Computed values

Y2RePt3Si4 in P-4m2 by r2SCAN meta-GGA -> enthalpy of formation -1.05 eV per atom
MoC in P63/mmc by HSE06 hybrid DFT -> enthalpy of formation 0.05 eV per atom [measured: MoC (phase not stated): formation enthalpy = -2 kcal/mol (298 K)]
copper(II) metavanadate in P-1, -1% uniaxial strain parallel to [001] by DFT (PBEsol) -> maximum site-projected spin moment 0.561 μ_B, E_strained − E_unstrained 0.270 meV atom⁻¹, uniaxial stress (tension positive) -0.627 GPa [measured: unstrained CuV2O6 (triclinic, P-1): ordered moment = 0.7 μB (for Cu, 0 K, powder neutron diffraction with NMR extrapolation)]
Ca2AuZn2Sb3 in P63/mmc, at 0.5 GPa by r2SCAN meta-GGA -> DOS within ~0.4 eV of EF 0.095 states/eV per atom
Ba3As2Si2 in Immm by DFT (PBEsol) -> volume 29.0 Å³/atom
C4HN5 in P21/c, ε_biax = +2.4% in the (010) plane by rVV10 -> volume 12.5 Å³/atom [measured: unstrained C4HN5 (P21/c): volume = 12.52 Å³/atom (110 K, diffraction)]
Ge2TeS3 in C2, -0.5% uniaxial strain parallel to [010] by TASK -> harmonic average of the effective mass of holes over crystal directions 1.443 m0
double perovskite LiLa2NbO6 by r2SCAN meta-GGA (remark: doubtful) -> harmonic average of the effective mass of holes over crystal directions 2.425 m0
Ti3AuIn2 in P4/mmm, ε_biax = -1.5% in the (001) plane by WC -> DOS within ~0.2 eV of EF 0.982 states/eV per atom
Sn5CdTe6 in C2/m, +1% uniaxial strain parallel to [010] by DFT (PBEsol) -> calculated energy band gap 0.00 eV
InGa5P2Bi4 in P3m1 by N12 -> enthalpy of formation 0.06 eV per atom
Hf6InBi in Pm-3 by HSE06 hybrid DFT (remark: doubtful: it includes the strain energy of another functional's geometry) -> enthalpy of formation -0.09 eV per atom
VNi7 in P-6m2 by LDA (VWN) -> DOS within ~0.2 eV of EF 1.519 states/eV per atom
SrPdBi2O6 in R3 by r2SCAN meta-GGA -> average electron effective mass 1.21 m0
Na2AlH5 in P4/mmm, +3.6% biaxial strain in (110), no Poisson relaxation by SevenNet-0 (machine-learned potential) -> E_strained − E_unstrained 5.880 meV atom⁻¹, half-trace of the in-plane stress tensor (compression negative) 2.087 GPa
dimagnesium silicate in P-3m1 by DFT (PBEsol) -> median of the optical transition energies 11.81 eV